Measurements on unstrained GeO2 (P42/mnm) find a = 4.395, c = 2.86 Å (diffraction). Measurements on unstrained GeO2 (tetragonal, P42/mnm) find a density of 6.239 g/cm³ (298 K). At the PBEsol level, rutile GeO<sub>2</sub> (P4<sub>2</sub>/mnm, #136) (-3.6% (001) biaxial strain) shows an a-axis lattice constant of 4.271 angstrom, a unit-cell parameter c of 2.962 angstrom, a volumetric mass density of 6.432 g/cm³, a mean distance to the closest neighbouring atom of 1.841 angstrom, a shortest Ge–neighbor distance in the first coordination shell of 1.841 angstrom and a longest Ge bond length in the first coordination shell of 1.893 angstrom.

Experimentally, GeSe2 (I-42d) has a = 5.731, c = 9.691 Å (powder X-ray diffraction). Experimentally, GeSe2 (orthorhombic) has a density of 4.345 g/cm³. At the PBEsol level, cristobalite-like GeSe<sub>2</sub> (I-42d, #122) shows an a-axis lattice constant of 5.793 angstrom, a unit-cell parameter c of 9.606 angstrom, a volumetric mass density of 4.751 g/cm³ and a mean distance to the closest neighbouring atom of 2.377 angstrom.

According to PBEsol, ordered Mg<sub>0.5</sub>Zn<sub>0.5</sub>O (P-6m2, #187) (+2% uniaxial strain parallel to [1-100]) has an a-axis lattice constant of 3.514 angstrom, a unit-cell parameter c of 4.264 angstrom, a volumetric mass density of 4.504 g/cm³, a mean distance to the closest neighbouring atom of 2.012 angstrom, a shortest Zn–neighbor distance in the first coordination shell of 2.013 angstrom and a longest Zn bond length in the first coordination shell of 2.132 angstrom.

In experiments on unstrained SiO2 (stishovite, P42/mnm), a = 4.18, c = 2.66 Å (298 K) and the density is 4.28 g/cm³ (ambient conditions). According to PBEsol, stishovite (SiO<sub>2</sub>) (P4<sub>2</sub>/mnm, #136) (-1.2% uniaxial strain parallel to [110]) has an a-axis lattice constant of 4.167 angstrom, a unit-cell parameter c of 2.693 angstrom, a volumetric mass density of 4.268 g/cm³, a mean distance to the closest neighbouring atom of 1.769 angstrom, a shortest Si–neighbor distance in the first coordination shell of 1.765 angstrom and a longest Si bond length in the first coordination shell of 1.810 angstrom.

As measured, FeAs2 (Pnnm) has a = 5.3, b = 5.984, c = 2.882 Å (diffraction, on the paper's own axes). As measured, unstrained FeAs2 (loellingite, Pnnm) has a density of 7.47 g/cm³ (298 K). At the PBEsol level, FeAs2 (Pnnm) (-3% uniaxial strain along [100]) shows an a-axis lattice constant of 5.093 angstrom, a b of 5.948 angstrom, a unit-cell parameter c of 2.875 angstrom, a volumetric mass density of 7.844 g/cm³, a mean distance to the closest neighbouring atom of 2.321 angstrom and a shortest As–neighbor distance in the first coordination shell of 2.321 angstrom.

In the lab, ZnSe (cubic, F-43m) at ambient pressure shows a = 5.671 Å. In the lab, ZnSe (zincblende, F-43m) at ambient pressure shows a density of 5.3 g/cm³ (300 K). At the PBEsol level, zinc-blende ZnSe (F-43m) (at 2 GPa) shows an a-axis lattice constant of 5.577 angstrom, a volumetric mass density of 5.527 g/cm³, a mean distance to the closest neighbouring atom of 2.415 angstrom, a shortest Zn–neighbor distance in the first coordination shell of 2.415 angstrom, a longest Zn bond length in the first coordination shell of 2.415 angstrom and a volume change of -2.777 %.

Experimentally, BP (F-43m) has a = 4.537 Å (zinc blende) and a density of 2.9 g/cm³. At the PBEsol level, cubic BP shows an a-axis lattice constant of 4.521 angstrom, a volumetric mass density of 3.002 g/cm³, a mean distance to the closest neighbouring atom of 1.958 angstrom and an average nearest-neighbor distance around B (CN = 4) of 1.958 angstrom.

Measurements on LaAlO3 (R-3c) find a = 3.791 Å (perovskite, 298 K, pseudo-cubic) and a density of 6.51 g/cm³ (rhombohedral perovskite). At the r2SCAN level, rhombohedral LaAlO3 (R-3c) shows an a-axis lattice constant of 5.364 angstrom, a unit-cell parameter c of 13.10 angstrom, a volumetric mass density of 6.530 g/cm³, a mean distance to the closest neighbouring atom of 2.025 angstrom, a shortest Al–neighbor distance in the first coordination shell of 1.901 angstrom and a longest Al bond length in the first coordination shell of 1.901 angstrom.

Experimentally, OsSb2 (Pnnm) has a = 5.912, c = 3.196 Å (on the paper's own axes) and a density of 11.45 g/cm³ (loellingite). At the PBEsol level, OsSb<sub>2</sub> (Pnnm, #58) shows an a-axis lattice constant of 5.956 angstrom, a b of 6.689 angstrom, a unit-cell parameter c of 3.205 angstrom, a volumetric mass density of 11.28 g/cm³ and a mean distance to the closest neighbouring atom of 2.622 angstrom.

When Ca2AsI (R-3m) is measured, a = 4.397 Å. At the PBEsol level, Ca2AsI (R-3m) shows an a-axis lattice constant of 4.334 angstrom, a unit-cell parameter c of 22.05 angstrom, a volumetric mass density of 3.916 g/cm³, a mean distance to the closest neighbouring atom of 3.004 angstrom and an average nearest-neighbor distance around As (CN = 6) of 2.887 angstrom.

In the lab, unstrained Ti2N (P42/mnm) shows a = 4.945, c = 3.034 Å (diffraction) and a density of 4.913 g/cm³ (X-ray density). According to PBEsol, epsilon-Ti<sub>2</sub>N (+0.8% uniaxial strain parallel to [110]) has an a-axis lattice constant of 4.919 angstrom, a unit-cell parameter c of 2.998 angstrom, a volumetric mass density of 5.025 g/cm³, a mean distance to the closest neighbouring atom of 2.058 angstrom, a shortest N–neighbor distance in the first coordination shell of 2.054 angstrom and a longest N bond length in the first coordination shell of 2.075 angstrom.

In experiments on NbIr (P4/mmm), a = 2.848, c = 3.859 Å (diffraction) and the density is 15.2 g/cm³ (L1_0). According to PBEsol, NbIr (P4/mmm) has an a-axis lattice constant of 2.839 angstrom, a unit-cell parameter c of 3.852 angstrom, a volumetric mass density of 15.25 g/cm³ and a mean distance to the closest neighbouring atom of 2.782 angstrom.

In the lab, NiSi2 (C1 (CaF2 type), Fm-3m) at ambient pressure shows a = 5.41 Å. In the lab, NiSi2 (cubic, Fm-3m) at ambient pressure shows a density of 4.83 g/cm³ (298 K). According to PBEsol, CaF2-type NiSi<sub>2</sub> (under 10 GPa pressure) has an a-axis lattice constant of 5.292 angstrom, a volumetric mass density of 5.148 g/cm³, a mean distance to the closest neighbouring atom of 2.291 angstrom, a shortest Si–neighbor distance in the first coordination shell of 2.291 angstrom, a longest Si bond length in the first coordination shell of 2.291 angstrom and a volume change of -5.356 %.

Experimentally, Zr2N2S (P-3m1) at ambient pressure has a = 3.605, c = 6.421 Å (powder, diffraction). According to PBEsol, α-Zr<sub>2</sub>N<sub>2</sub>S (under 4 GPa pressure) has an a-axis lattice constant of 3.571 angstrom, a unit-cell parameter c of 6.310 angstrom, a volumetric mass density of 5.778 g/cm³, a mean distance to the closest neighbouring atom of 2.242 angstrom, a shortest Zr–neighbor distance in the first coordination shell of 2.110 angstrom and a longest Zr bond length in the first coordination shell of 2.161 angstrom.

When SnO2 (tetragonal, P42/mnm) at ambient pressure is measured, a = 4.747, c = 3.191 Å and the density is 6950 kg/m³, or 6.95 g/cm³ (293 K). According to PBEsol, rutile SnO<sub>2</sub> (under 8 GPa pressure) has an a-axis lattice constant of 4.698 angstrom, a unit-cell parameter c of 3.195 angstrom, a volumetric mass density of 7.100 g/cm³, a mean distance to the closest neighbouring atom of 2.031 angstrom, a shortest O–neighbor distance in the first coordination shell of 2.031 angstrom and a longest O bond length in the first coordination shell of 2.054 angstrom.

In experiments on GaAs (cubic, F-43m) at ambient pressure, the density is 5.31 g/cm³ (298 K). In experiments on GaAs (zincblende, F-43m) at ambient pressure, a = 5.653 Å (table headed low temperature). At the PBEsol level, zinc-blende GaAs (under 2 GPa pressure) shows an a-axis lattice constant of 5.612 angstrom, a volumetric mass density of 5.437 g/cm³, a mean distance to the closest neighbouring atom of 2.430 angstrom, a shortest Ga–neighbor distance in the first coordination shell of 2.430 angstrom, a longest Ga bond length in the first coordination shell of 2.430 angstrom and a volume change of -2.760 %.

Experimentally, unstrained BaS (Fm-3m) has a density of 4.33 g/cm³ (x-ray). Experimentally, unstrained BaS (face-centered cubic, Fm-3m) has a = 6.37 Å. At the PBEsol level, rock-salt BaS (Fm-3m, #225) (-0.75% (111) biaxial strain) shows an a-axis lattice constant of 6.325 angstrom, a volumetric mass density of 4.447 g/cm³, a mean distance to the closest neighbouring atom of 3.162 angstrom, a shortest Ba–neighbor distance in the first coordination shell of 3.162 angstrom, a longest Ba bond length in the first coordination shell of 3.162 angstrom and a (111) out-of-plane strain of 0.717 %.

When RuAl (Pm-3m) is measured, a = 2.992 Å (diffraction) and the density is 7.95 g/cm³ (B2). According to PBEsol, B2 RuAl has an a-axis lattice constant of 2.976 angstrom, a volumetric mass density of 8.066 g/cm³, a mean distance to the closest neighbouring atom of 2.577 angstrom and an average nearest-neighbor distance around Ru (CN = 8) of 2.577 angstrom.

According to PBEsol, B<sub>2</sub>PSb (P-4m2, #115) has an a-axis lattice constant of 3.432 angstrom, a unit-cell parameter c of 4.920 angstrom, a volumetric mass density of 4.996 g/cm³, a mean distance to the closest neighbouring atom of 2.065 angstrom, a shortest Sb–neighbor distance in the first coordination shell of 2.217 angstrom and a longest Sb bond length in the first coordination shell of 2.217 angstrom.

Experiment gives ScB2 (AlB2 type, P6/mmm) at ambient pressure a = 3.148 Å (X-ray powder diffraction) and a density of 3.67 g/cm³ (298 K). According to PBEsol, AlB2-type ScB2 (P6/mmm) (at 10 GPa) has an a-axis lattice constant of 3.086 angstrom, a unit-cell parameter c of 3.424 angstrom, a volumetric mass density of 3.915 g/cm³, a mean distance to the closest neighbouring atom of 2.011 angstrom, a shortest B–neighbor distance in the first coordination shell of 1.782 angstrom and a longest B bond length in the first coordination shell of 1.782 angstrom.

According to PBEsol, Ga<sub>2</sub>AlN<sub>3</sub> (P3m1, #156) has an a-axis lattice constant of 3.154 angstrom, a unit-cell parameter c of 7.725 angstrom, a volumetric mass density of 5.200 g/cm³ and a mean distance to the closest neighbouring atom of 1.919 angstrom.

According to PBEsol, NbMoCN (P3m1) has an a-axis lattice constant of 2.905 angstrom, a unit-cell parameter c of 5.746 angstrom, a volumetric mass density of 8.496 g/cm³ and a mean distance to the closest neighbouring atom of 2.189 angstrom.

According to PBEsol, BeZnS<sub>2</sub> (P-4m2, #115) has an a-axis lattice constant of 3.588 angstrom, a unit-cell parameter c of 5.156 angstrom, a volumetric mass density of 3.464 g/cm³, a mean distance to the closest neighbouring atom of 2.170 angstrom, a shortest Zn–neighbor distance in the first coordination shell of 2.297 angstrom and a longest Zn bond length in the first coordination shell of 2.297 angstrom.

Measurements on MgLa (Pm-3m) find a = 3.973 Å (CsCl type). At the PBEsol level, B2 MgLa shows an a-axis lattice constant of 3.906 angstrom, a volumetric mass density of 4.547 g/cm³ and a mean distance to the closest neighbouring atom of 3.383 angstrom.